At the DFT (LDA) level, tetragonal TiNb4Ru5 (P4/mmm) ([001]–[100] shear strain: +5.4%) shows a computed band gap of 0.00 eV.
At the DFT-PBE level, cubic KSrI3 (Pm-3m) (pressurized to 1.5 GPa) shows a lattice constant a of 6.248 Å, a density of 3.454 g/cm³, a mean distance to the nearest neighbour of 3.383 Å and a mean distance from the Sr site to its 6 nearest neighbours of 3.124 Å.
At the DFT-PBE level, tetragonal perovskite PbTiO3 (pressurized to 16 GPa) (remark: doubtful) shows a mean electron effective mass of 0.68 electron masses.
At the WC level, cubic Sc6In2CN (Fm-3m) shows a density of states within about 0.2 eV of the Fermi level of 0.361 states/eV per atom.
According to DFT-PBE, a freestanding sheet of TiSeTe (remark: doubtful) has an ionization potential of 5.28 eV.
According to AM05, a sheet of ZnCl2 (-2% biaxial strain in its plane) has a computed band gap of 4.54 eV.
At the mBJ level, Rb2Au2I5Cl (Cm) shows a mean electron effective mass of 0.24 electron masses.
At the rev-vdW-DF2 level, orthorhombic CdSn5S6 (Cmm2) (remark: doubtful: the gap is so narrow that the bands may be crossed or inverted) shows a computed smallest direct gap of 0.445 eV.
In the lab, MgZn2 (P63/mmc) shows a volume of 16.23 Å³/atom (diffraction). According to PET-OMAD-S (machine-learned potential), monoclinic MgZn2 (C2/c) has a volume of 16.0 Å³ per atom.
At the rVV10 level, rhombohedral GeBiSbTe4 (R3m) shows a lattice constant a of 4.402 Å, a lattice constant c of 40.86 Å, a density of 6.639 g/cm³ and a mean distance to the nearest neighbour of 3.066 Å.
At the WC level, trigonal Zn4S3Te (P3m1) (remark: doubtful: it includes the strain energy of another functional's geometry) shows a formation energy of -0.66 eV per atom.
At the PBE+D3(BJ) level, hexagonal BiTeCl (P6_3mc) ((0001) plane strained biaxially by +1.5%) shows an energy relative to the unstrained cell of 2.199 meV/atom and a mean in-plane stress, positive in tension of 0.743 GPa.
According to PET-OMAD-S (machine-learned potential), monoclinic WCrO6 (P2_1) ([001]–[100] shear strain: +5.4%) has an energy relative to the unstrained cell of 6.177 meV/atom and a shear stress of 2.836 GPa.
According to DFT (LDA), cubic LiBaH3 (Pm-3m) has a volume of 11.8 Å³ per atom.
According to PET-OMAD-S (machine-learned potential), HfC (Fm-3m) (on the lattice of TaC) (remark: without LO-TO splitting) has a highest zone-center phonon frequency of 522 cm⁻¹.
Experiment gives unstrained K2AgBi (C2221) a volume of 35.01 Å³/atom (diffraction). According to DFT-PBE, K2AgBi (Cmcm) (+1.5% uniaxial strain along [100]) has a volume of 37.4 Å³ per atom.
As measured, unstrained ThAl2 (P6/mmm) has a volume of 23.13 Å³/atom (diffraction). At the LDA+SOC level, ThAl2 (P6/mmm) (-1.2% uniaxial strain along [0001]) shows a volume of 22.2 Å³ per atom.
At the PBE+D3(BJ) level, rock-salt NaBr (Fm-3m) (-1.2% biaxial strain in the (001) plane) shows a hole mass (harmonic mean over directions) of 0.949 m_e, an energy relative to the unstrained cell of 1.394 meV/atom and a mean in-plane stress, positive in tension of -0.753 GPa.
According to DFT-r2SCAN, tetragonal Na2Zn2O3 (P4_32_12) ((100) plane strained biaxially by +1%) has a lattice constant c of 9.453 Å, a density of 4.159 g/cm³, a mean distance to the nearest neighbour of 2.045 Å, a shortest distance from Na to its first shell of neighbours of 2.305 Å, a longest distance from Na to its first shell of neighbours of 2.492 Å and a strain normal to the (100) plane of -0.972 %.
At the DFT-PBE level, a freestanding sheet of Mo3S4Se2 (remark: doubtful) shows an ionization potential of 5.43 eV.
According to DFT (LDA), monoclinic WMoO6 (P2_1/m) ((001) plane strained biaxially by +2.25%) has a hole mass (harmonic mean over directions) of 1.751 m_e.
At the optB88-vdW level, 1T-HfSe2 (P-3m1) shows a volume of 25.5 Å³ per atom.
At the DFT-PBE level, cubic Ru (Fm-3m) (remark: doubtful) shows a mean Fermi velocity of 6.661 10⁵ m/s.
At the DFT (LDA) level, tetragonal LiLaBi2O7 (I-4m2) shows a volume of 14.5 Å³ per atom.
According to RPBE, Ruddlesden-Popper Ba2SnO4 ((001) plane strained biaxially by +3%) (remark: without LO-TO splitting) has a highest zone-center phonon frequency of 510 cm⁻¹.
According to DFT-PBE, BaTiO3 (Amm2) (-0.8% biaxial strain in the (001) plane) has an energy relative to the unstrained cell of 1.693 meV/atom and a mean in-plane stress, positive in tension of -2.515 GPa.
According to DFT-PBE, Al2AsSb (R3m) has a lowest optical phonon at the zone centre (negative if imaginary) of 59.83 cm⁻¹.
At the DFT-PBE level, trigonal HgMgS2 (P3m1) shows a mean electron effective mass of 0.12 electron masses.
According to GFN1-xTB (tight binding), trigonal Ga6P5As (P3m1) has a volume of 22.8 Å³ per atom.
According to MACE-MPA-0 (machine-learned potential), cubic PdAuAgIn (F-43m) ((111) plane strained biaxially by -1.5%) has a volume of 17.8 Å³ per atom.
According to DFT (LDA), tetragonal Ba2TiSnO6 (P4/mmm) ((001) biaxial strain, ε∥ = +1%, ε⊥ = 0) has an energy relative to the unstrained cell of 3.345 meV/atom and a mean in-plane stress, positive in tension of 3.996 GPa.
Measurements on Cs4Au6S5 (P31m) find a volume of 32.04 Å³/atom (diffraction). At the DFT-r2SCAN level, trigonal Cs4Au6S5 (P31m) shows a volume of 33.4 Å³ per atom.